MoRu [#123] by PW91 => lowest optical-branch frequency at the BZ center (negative for an imaginary mode) 148.3 1/cm
BaSrZr2O6 [#25] by LAK => m_e* 0.54 m_e
W2MoO9 [#65], (001)-plane biaxial strain: +3.6% by PBE (remark: doubtful) => energy relative to the unstrained structure 49.08 meV/atom
LaAu2Si2 [#139] by PBE => ρ_calc 9.883 g/cm3, mean nearest-neighbour distance 2.650 Å, unit-cell edge length a 4.382 Å, unit-cell edge length c 10.31 Å, mean distance between the gold site and the 4 closest atoms 2.596 Å; vs measured: a = 4.337, c = 10.18 Å (ThCr2Si2 type, X-ray powder diffraction)
Se2S [#5], (001)-plane biaxial strain: -1% by LDA (VWN) => computed direct band gap 0.821 eV
W2Ru2GeSi7 [Pm] by PBEsol => density of states within about 0.4 eV of the Fermi energy 0.239 states/eV per atom
Ge3C [#160] by PBE => stiffness matrix element C13 36.50 GPa, stiffness matrix element C33 200.8 GPa, stiffness matrix element C44 54.62 GPa, polycrystalline Poisson's ratio ν (Hill average) 0.235, hardness (Vickers, empirical estimate) 7.936 GPa, isotropic aggregate V_P 5.358 km/s
Sr2ZrTiO6 [#25], pressurized to 8 GPa by PBEsol => average volume per atom 12.5 Å³ per atom
Sc2InHf2N5 [#166], uniaxial strain ∥ [11-20]: +2% by PBE => unit-cell edge length c 43.31 Å, ρ_calc 7.896 g/cm3, mean nearest-neighbour distance 2.265 Å, minimum first-shell coordination distance d_min of Sc 2.258 Å, longest Sc–neighbour distance in the first coordination sphere 2.298 Å, avg. transverse strain ε_T -0.385 %
IrOTe [#156] by PBEsol => density of states within about 0.2 eV of the Fermi energy 1.006 states/eV per atom, mean magnitude of the group velocity on the Fermi surface 2.461 10⁵ m/s
HfTi3O8 [#3], +2.25% biaxial strain in (001), no Poisson relaxation by PBE (remark: doubtful) => energy relative to the unstrained structure 13.47 meV/atom
Cd4Zn2S3Se3 [#156], (0001)-plane biaxial strain: +0.75% by PBE => average volume per atom 26.1 Å³ per atom
TaNbC2 [#187] by PET-OMat-S (machine-learned potential) => lowest optical-branch frequency at the BZ center (negative for an imaginary mode) 123.9 1/cm
Sc3AlN4 [#47], +1.5% biaxial strain in (100), no Poisson relaxation by MACE-MPA-0 (machine-learned potential) => energy relative to the unstrained structure 7.859 meV/atom, average in-plane normal stress (+ tensile, − compressive) 7.479 GPa
K3BiO3 [#198] by HSE06+D3(BJ) => computed band gap 4.48 eV
LiCuCl2 [#166], pressurized to 3 GPa by r2SCAN => hole effective mass (harmonic mean over directions) 1.784 m_e
LaSbIn2O6 [P-3m1], at 3 GPa by HSE06@PBE => computed direct band gap 3.424 eV
MgFeO2 [#47], (001)-plane biaxial strain: -0.5% by PBE (remark: doubtful) => density of states within about 0.4 eV of the Fermi energy 0.649 states/eV per atom
Cu2Pt3 [#164] by EAM (force field) => VRH shear modulus G 31.63 GPa, modulus of elasticity (Hill average) 90.22 GPa, stiffness matrix element C11 248.7 GPa, stiffness matrix element C12 214.8 GPa, stiffness matrix element C13 159.2 GPa, stiffness matrix element C33 277.0 GPa
Pt5AlP [#123] by PBE => formation enthalpy -0.62 eV atom⁻¹
Hf2S3Te [P3m1], on the lattice of Mo2S3Te by rVV10 => density of states within about 0.2 eV of the Fermi energy 0.667 states/eV per atom
YTaO4 [I-4m2] by MACE-MPA-0+D3(BJ) (machine-learned potential) => formation enthalpy -3.39 eV atom⁻¹; vs measured: YTaO4 (M' monoclinic, P2/c): formation enthalpy = -2067 kJ/mol (powder, 298 K, oxide melt solution calorimetry with literature oxide enthalpies)
Ni2CoPd [P4/mmm] by PET-OMat-S (machine-learned potential) => VRH shear modulus G 83.03 GPa, modulus of elasticity (Hill average) 217.2 GPa, stiffness matrix element C11 333.6 GPa, stiffness matrix element C12 84.39 GPa, stiffness matrix element C13 152.4 GPa, stiffness matrix element C33 253.9 GPa
Y2ScInN4 [#139], (110)-plane biaxial strain: -1% by PBE => unit-cell edge length a 4.758 Å, unit-cell edge length c 9.493 Å, ρ_calc 6.085 g/cm3, mean nearest-neighbour distance 2.318 Å, minimum first-shell coordination distance d_min of In 2.379 Å, longest In–neighbour distance in the first coordination sphere 2.521 Å